Computed values

1. CaCuO2 (P4/mmm): PBE+D3(BJ) calculated band gap 0.00 eV [observed: band gap = 1.5 eV]
2. hexagonal La2O3 (P-3m1), -3.6% uniaxial strain along [0001]: GGA-PBEsol (remark: without LO-TO splitting) highest zone-center phonon 444 cm-1 [observed: unstrained La2O3 (P-3m1): highest zone-centre phonon = 408 cm⁻¹ (single crystal, Raman spectroscopy)]
3. CHf2Ru (P63/mmc, no. 194), lattice parameters set to Ti2RuC values: GGA-PBEsol density of states within about 0.2 eV of the Fermi level 0.495 states/eV per atom
4. GeMgSr (P-6m2, no. 187): PET-OMat-S (machine-learned potential) shear modulus (Hill average) 17.97 GPa, Young's modulus (Hill average) 45.38 GPa, elastic constant C11 78.40 GPa, elastic constant C12 26.03 GPa, elastic constant C13 22.61 GPa, elastic constant C33 28.15 GPa
5. tetragonal C2La: WC volume 16.6 Å³/atom [observed: volume = 16.95 Å³/atom (diffraction)]
6. TiWN (P4/nmm): GGA-PBE volume 12.1 Å³/atom
7. Al3Rh (Pm-3m, no. 221): r²SCAN volume 14.2 Å³/atom
8. AsLiMg (F-43m, no. 216), at 20 GPa: HSE03 calculated smallest direct gap 3.885 eV
9. In3P2Sb (I-4m2, no. 119): DFT-LDA volume 27.4 Å³/atom
10. Cs2I6Te (Fm-3m, no. 225), (001) biaxial strain, ε = +1.6%: HSE06@PBE calculated band gap 1.73 eV [observed: unstrained Cs2I6Te (Fm-3m): optical gap = 1.59 eV (approximate, UV-visible diffuse reflectance)]
11. GaN2Sc (R-3m, no. 166), at 8 GPa: GGA-PBEsol (remark: without LO-TO splitting) highest zone-center phonon 666 cm-1
12. Hf2ZrNbN4 (I-4m2): SevenNet-l3i5 (machine-learned potential) volume 11.7 Å³/atom
13. Cd2Si2Sr (I4/mmm, no. 139): PET-OMAD-S (machine-learned potential) elastic constant C44 32.34 GPa, Poisson's ratio (Hill average) 0.304, longitudinal speed of sound in a polycrystal 4.137 km/s, transverse speed of sound in a polycrystal 2.195 km/s, elastic Debye temperature 261.8 K
14. Cl2CsRb (P4/mmm, no. 123): DFT-LDA volume 35.5 Å³/atom
15. AgCu2In (P-6m2): GGA-PBEsol (remark: doubtful: the cell is unstable against strain in DFT) elastic constant C11 90.87 GPa, elastic constant C12 108.6 GPa, elastic constant C13 68.26 GPa, elastic constant C33 153.1 GPa, elastic constant C44 26.05 GPa
16. rock salt CTa (Fm-3m, no. 225), (001) biaxial strain, ε = -0.8%: DFT-LDA resistivity times mean free path, ρλ (in the basal plane) 6.755 10⁻¹⁶ Ω m², resistivity times mean free path, ρλ (along c) 6.876 10⁻¹⁶ Ω m², energy relative to the unstrained cell 3.745 meV/atom, mean in-plane stress, positive in tension -7.087 GPa